1. rutile-type FeF2: BLYP spin magnetic moment of Fe 3.32 μB; vs experiment: ordered moment 4.05 μB (rutile, powder, for Fe, neutron diffraction)